First-principles data

| compound | symmetry | case | experimental value | method | result |
|---|---|---|---|---|---|
| manganese bismuth sulfide MnBi₂S₄ | - | atomically thin sheet, biaxially strained in plane by +1% | - | PBEsol | IP 5.6 eV |
| HfSTe | - | sheet | - | r2SCAN | IP 4.9 eV |
| B1 HfN | - | - | bulk modulus 306 GPa (rock salt, from single-crystal elastic constants) | LDA | incompressibility 310 GPa |
| AlBNSb | Cm, No. 8 | -1.5% uniaxial deformation along [010] | - | PBEsol | atomic volume 15 Å³/atom |
| HfAu₂ intermetallic | I4/mmm, No. 139 | - | - | revPBE | atomic volume 19 Å³/atom |
| Ni₆BSi₂ | P6̄2m, No. 189 | -1% biaxial strain parallel to (0001) | - | rSCAN | N(E) within ~0.2 eV of EF 0.422 states/eV per atom |
| palladium cobalt silicide PdCoSi₄ | P4/mmm, No. 123 | - | - | PBEsol | N(E) within ~0.2 eV of EF 0.205 states/eV per atom |
| Ti₂Ru₄IrAl₃ intermetallic | P4mm, No. 99 | -0.8% biaxial strain parallel to (001) | - | PBEsol | lattice parameter a 2.991 Å; lattice constant c 15.06 Å; theoretical density 9.525 g/cm3; mean distance to the closest neighbouring atom 2.578 Å; shortest Ru–neighbor distance in the first coordination shell 2.552 Å; first-shell Ru bond distance (max.) 2.616 Å |
| ordered Zr₀.₂₅Ti₀.₇₅N | C2/m, No. 12 | +1.5% uniaxial deformation along [001] | - | GFN1-xTB (tight binding) | atomic volume 9 Å³/atom |
| scheelite-type HfSiO₄ | I4₁/a, No. 88 | - | density 7.76 g/cm³ (scheelite type), a = 4.719, c = 10.433 Å (scheelite type) | PBE | theoretical density 7.583 g/cm3; mean distance to the closest neighbouring atom 1.745 Å; lattice parameter a 4.747 Å |
| AuAg₁₂In₃ intermetallic | Pmmm, No. 47 | +1.6% uniaxial deformation along [010] | - | r2SCAN | lattice parameter a 4.149 Å; unit cell dimension b 6.007 Å; lattice constant c 11.69 Å; theoretical density 10.46 g/cm3; mean distance to the closest neighbouring atom 2.907 Å; shortest Ag–neighbor distance in the first coordination shell 2.871 Å |
| Ca5Ga2As6 | Pbam | -1.2% biaxial strain in the (100) plane | Ca5Ga2As6 (Pbam): a = 11.357, b = 13.224, c = 4.138 Å (diffraction, on the paper's own axes); unstrained Ca5Ga2As6 (orthorhombic, Pbam): density 4.11 g/cm³ (directly measured) | r2SCAN | lattice parameter a 11.45 Å; unit cell dimension b 13.02 Å; lattice constant c 4.103 Å; theoretical density 4.286 g/cm3; mean distance to the closest neighbouring atom 2.675 Å; shortest Ga–neighbor distance in the first coordination shell 2.467 Å |